1. Sn2PbSi (Pmm2): PET-OMat-S (machine-learned potential) shear modulus (Hill average) 18.38 GPa, Young's modulus (Hill average) 47.43 GPa
2. tetragonal CaZrO2Se (P4/mmm): PBE shear modulus (Hill average) 57.09 GPa, Young's modulus (Hill average) 144.2 GPa, elastic constant C11 295.7 GPa, elastic constant C12 74.96 GPa, elastic constant C13 26.91 GPa
3. rhombohedral InGaO3 (R32), +1.2% biaxial strain parallel to (0001): PET-OMat-S (machine-learned potential) volume 12 Å³ per atom [experiment: unstrained InGaO3 (P63/mmc): volume = 11.42 Å³/atom (diffraction)]
4. monoclinic Y2ScInN4 (Cm), (001)-plane biaxial strain: +2%, cell clamped out of plane: PBE0+D3(BJ)-ATM calculated smallest direct gap 3.006 eV
5. orthorhombic Gd3SbO7 (Cmcm): PBE+U largest spin moment on one atom 6.840 μB
6. rhombohedral zinc tin trioxide (R3c), (0001)-plane biaxial strain: +3%, cell clamped out of plane: HSE06@PBE calculated band gap 2.2 eV [experiment: unstrained ZnSnO3 (R3c): band gap = 3.4 eV]
7. monoclinic HfMoO5 (Pm), ε_[100] = -4.5%, uniaxial: PBE longest distance from Mo to its first shell of neighbours 2.076 Å, mean transverse strain 1.479 %
8. tetragonal Li6O2ClBr (P4/mmm), ε_[001] = +2.4%, uniaxial: PBE lowest optical phonon at the zone centre (negative if imaginary) 105.1 cm⁻¹, mean electronic relative permittivity 3.372, long-wavelength refractive index (mean over directions) 1.836, birefringence (extraordinary less ordinary index) 0.003